First-principles data

crystal; space group; method; result; experiment
Ni2 P1; #189; PBEsol; volume 11 Å³ per atom; volume 11.17 Å³/atom (diffraction)
Ba; Im-3m; PBE; lattice constant a 5.019 Å; a = 5.025 Å (cI2)
CdI2-type MnI₂; -; r2SCAN0; calculated least direct gap 5.22 eV; MnI2 (P-3m1): band gap 4.4 eV (film, 1 layer, scanning tunnelling microscopy and spectroscopy)
B1 Be4; #129; r2SCAN+D4; "lattice constant a 3.340 Å; lattice constant c 6.980 Å"; a = 3.369, c = 7.05 Å (diffraction)
B4 Be4 Na2 O11; #1; PBE0; calculated band gap 7.6 eV; -
orthorhombic alpha-CuSCN; -; PBEsol; calculated least direct gap 2.33 eV; CuSCN (rhombohedral beta-CuSCN, R3m): smallest direct gap 3.84 eV (film, UV-vis absorption)
Ce1 Pt2; #227; PBE; net magnetic moment 0.3 μB per atom; -
Na6 O1 S8 Si3; #14; SCAN; formation energy -1.4 eV per atom; -